| Crystal | Space group | Case | Method | Result | observed |
|---|---|---|---|---|---|
| orthorhombic ZrGeO4 (zirconium germanate) | Cmmm | at 4 GPa | WC | calculated band gap 1.4 eV | - |
| cubic RuCu2Ti | F-43m | - | DFT (r2SCAN) | ρ 8.688 g/cm^3; ⟨dNN⟩ 2.578 Å; a-axis lattice constant 5.954 Å; average Ti-site bond length (8 nearest neighbors) 2.578 Å | - |
| tetragonal In2AlAsSb2 | I-4m2 | biaxial ε∥ = +3%, (001) plane | PET-OMat-S (machine-learned potential) | mean κ_lat (T = 300 K) 11.34 W m⁻¹ K⁻¹; in-plane (⊥ c) lattice thermal conductivity at 300 K 13.02 W m⁻¹ K⁻¹; isotropic average of the lattice thermal conductivity tensor at 300 K in the absence of isotopic disorder 11.39 W m⁻¹ K⁻¹ | - |
| monoclinic V2O5 (vanadium pentoxide) | C2/m | - | hybrid DFT (HSE06) | calculated direct band gap 2.358 eV | V2O5 (Pmmn): smallest direct gap 2.3 eV (powder, diffuse reflectance) |
| AlInSSe2 | Cc | - | BEEF-vdW | formation energy from the elements -0.7 eV atom⁻¹ | - |
| LuCuSn | P63mc | - | HISS+SOC | calculated band gap 0.0 eV | - |
| rhombohedral TaW2B6 | R-3m | ε_[11-20] = -1.5%, uniaxial | hybrid DFT (HSE06) | lowest zone-center optical phonon frequency (negative if imaginary) 100.1 cm^-1 | - |
| cubic Ba3BiO | Pm-3m | - | DFT (LDA) | formation energy from the elements -1.7 eV atom⁻¹ | - |